Task: estimate the DFT (PBE) result for fcc cobalt.
Answer: cell volume per atom 11 Å³ per atom
Measurements on it find a volume of 11.17 Å³/atom (diffraction).

Task: estimate the DFT (LDA) result for tetragonal bismuth dioxide (P4₂/mnm, #136).
Answer: cell volume per atom 15 Å³ per atom
Experiment gives BiO2 (P21/m) a volume of 23.80 Å³/atom (298 K, diffraction).

Task: estimate the DFT (PBEsol) result for monoclinic LiFeS₂O₈ (C2/m, #12) ((100) biaxial strain, ε = +0.75%).
Answer: cell volume per atom 12 Å³ per atom

Task: estimate the DFT (PBE) result for rhombohedral La₄Zr₃O₁₂ (R-3, #148) ((10-10) biaxial strain, ε = +0.8%).
Answer: cell volume per atom 14 Å³ per atom

Task: estimate the SevenNet-0 (machine-learned potential) result for rhombohedral NiBi₂SnO₆ (R3, #146).
Answer: cell volume per atom 14 Å³ per atom

Q: What does DFT (PBEsol) give for CuPt-type InGaAs₂?
A: The cell volume per atom is 25 Å³ per atom.

Q: What does SevenNet-l3i5 (machine-learned potential) give for orthorhombic Ag₂AlGaSe₄ (Aem2, #39)?
A: The cell volume per atom is 26 Å³ per atom.

Q: What does optB88-vdW give for α-PbO2-type titanium dioxide (-0.8% [001] uniaxial strain)?
A: The cell volume per atom is 10 Å³ per atom.
In the lab, unstrained TiO2 (P42/mnm) shows a volume of 10.41 Å³/atom (diffraction).

Q: What does DFT (r2SCAN) give for BaHfH6 (R-3m)?
A: The cell volume per atom is 9 Å³ per atom.

Task: estimate the DFT (PBE) result for B2 MgAu (Pm-3m) (+3% biaxial strain in the (111) plane).
Answer: cell volume per atom 19 Å³ per atom
Measurements on unstrained MgAu (Pm-3m) find a volume of 17.31 Å³/atom (diffraction).

Q: What does DFT (r2SCAN) give for TiSiC2 (Cm) (at 3 GPa)?
A: The cell volume per atom is 12 Å³ per atom.

Q: What does SevenNet-l3i5 (machine-learned potential) give for Sr2HfSnO6 (Fm-3m) (at 4.5 GPa)?
A: The cell volume per atom is 14 Å³ per atom.

Task: estimate the DFT (PBEsol) result for TaCo2Al (P4/mmm) (spins alternating (001) planes).
Answer: cell volume per atom 13 Å³ per atom

Task: estimate the GFN1-xTB (tight binding) result for orthorhombic Co₃NiSi₈ (Pmmm, #47) (+3% [100] uniaxial strain).
Answer: cell volume per atom 14 Å³ per atom

Task: estimate the revTPSS result for cubic double perovskite Sr₂CdWO₆.
Answer: cell volume per atom 14 Å³ per atom

Task: estimate the DFT (PBE) result for triclinic In₂GaAl₃P₂N₄ (P1, #1) ((001) biaxial strain, ε = +1.2%).
Answer: cell volume per atom 15 Å³ per atom